Q: What does an optimally tuned hybrid with spin-orbit coupling give for P4SiSnZn2 (space group #82)?
A: The computed VBM–CBM gap is 1.96 eV.

Q: What does HSE06 give for Se4TaTl3 (space group #217)?
A: The computed VBM–CBM gap is 2.79 eV.

Q: What does an optimally tuned hybrid with spin-orbit coupling give for AgCdInS3 (space group P21)?
A: The computed VBM–CBM gap is 2.11 eV.

Q: What does r2SCAN give for In4PtSr (space group #63)?
A: The computed VBM–CBM gap is 0.00 eV.

Q: What does HSE06 give for PbZrO3 (space group Amm2)?
A: The computed VBM–CBM gap is 3.70 eV.

Q: What does HSE06 give for AgIn2PSe2 (space group I-4m2)?
A: The computed VBM–CBM gap is 0.86 eV.

Task: estimate the G0W0 with spin-orbit coupling result for AlGa2InO6 (space group #15).
Answer: computed VBM–CBM gap 4.58 eV

Task: estimate the r2SCAN result for ordered Mg0.8Cd0.2S (space group #160).
Answer: computed VBM–CBM gap 2.85 eV

Task: estimate the HSE06 result for AsCaRb (space group #129).
Answer: computed VBM–CBM gap 2.03 eV

Task: estimate the HSE06 result for half-Heusler LiMgSb.
Answer: computed VBM–CBM gap 1.67 eV

Task: estimate the HSE06 result for AgAs7In24Se24 (space group #1).
Answer: computed VBM–CBM gap 0.92 eV

Task: estimate the HSE06 result for Bi2OSe2 (space group P4/nmm).
Answer: computed VBM–CBM gap 1.10 eV

Task: estimate the DD-RSH-CAM with spin-orbit coupling result for GaN5O14 (space group #82).
Answer: computed VBM–CBM gap 7.94 eV

Task: estimate the HSE06 result for HfHgS2 (space group #10).
Answer: computed VBM–CBM gap 0.00 eV

Q: What does evGW0 give for monoclinic O2Zr?
A: The computed VBM–CBM gap is 5.80 eV.
In experiments on it, the band gap is 5.5 eV.

Task: estimate the HSE06 result for beta-AgVO3 (space group Cm).
Answer: computed VBM–CBM gap 2.85 eV

Q: What does r2SCAN give for In3Mg2Sc (space group #65)?
A: The computed VBM–CBM gap is 0.00 eV.

Task: estimate the HSE06 result for CaGa2O7Sb2 (space group #155).
Answer: computed VBM–CBM gap 4.26 eV

Task: estimate the r2SCAN result for FeGe2Hf (space group #55).
Answer: computed VBM–CBM gap 0.00 eV

Task: estimate the HSE06 result for NaNb3O8 (space group #59).
Answer: computed VBM–CBM gap 4.22 eV

Task: estimate the r2SCAN result for InN4PZn2 (space group #7).
Answer: computed VBM–CBM gap 1.99 eV

Task: estimate the HSE06 result for Al48CGe11O96 (space group #12).
Answer: computed VBM–CBM gap 5.53 eV

Q: What does HSE06 give for Mg2O6SbSc (space group #146)?
A: The computed VBM–CBM gap is 5.75 eV.

Q: What does HSE06 give for As4BeGe2Zn (space group #121)?
A: The computed VBM–CBM gap is 0.46 eV.